C6H8N4O2 (P21/c): calculated and measured properties

### Volume
| source | value | notes |
|---|---|---|
| r2SCAN+rVV10 | 7.71 Å³/atom | calculated |
| experiment | 8.21 Å³/atom | 100 K, diffraction |